1. simple cubic Sn: MS2 (remark: doubtful) electronic DOS in a window of about ±0.2 eV centered on the Fermi energy 0.552 states/eV per atom
2. hexagonal close-packed Al: SevenNet-0 (machine-learned potential) C44 21.61 GPa, ν_VRH 0.370, longitudinal wave velocity of the polycrystalline aggregate 6.255 km/s, polycrystalline shear wave velocity 2.843 km/s, ΘD (elastic) 375.1 K; vs measured: Al (Fm-3m): Poisson's ratio = 0.33 (>99.5% pure), longitudinal speed of sound = 6420 m/s, or 6.42 km/s (298 K, rolled), transverse speed of sound = 3040 m/s (298 K, rolled), Debye temperature = 428 K (compiled low-temperature limit)
3. GeSc2Se2Te2 (I-4m2, No. 119): DFT (r2SCAN) harmonic average of the effective mass of holes over crystal directions 0.408 m₀
4. A7 Sb, (0001) in-plane biaxial strain of -0.5%: LDA+SOC (remark: doubtful) electronic DOS in a window of about ±0.2 eV centered on the Fermi energy 0.074 states/eV per atom
5. ordered In0.5Al0.5Sb (P3m1, No. 156), lattice parameters set to InGaSb2 values: DFT (PBEsol) mean NN distance 2.703 angstrom, avg. NN distance at the Al site (4 neighbors) 2.693 angstrom
6. ordered Sc0.5Al0.5N (R-3m, No. 166), +3% uniaxial deformation along [11-20]: PET-OMat-S (machine-learned potential) (remark: without LO-TO splitting) highest-frequency Γ mode without LO–TO splitting 659 cm-1
7. MgMnSeTe (Pm, No. 6): PET-OMat-S (machine-learned potential) average volume per atom 23.1 Å3/atom
8. S2ScTl (P63/mmc, No. 194), (10-10) in-plane biaxial strain of -2%: DFT (PBEsol) (remark: without LO-TO splitting) highest-frequency Γ mode without LO–TO splitting 364 cm-1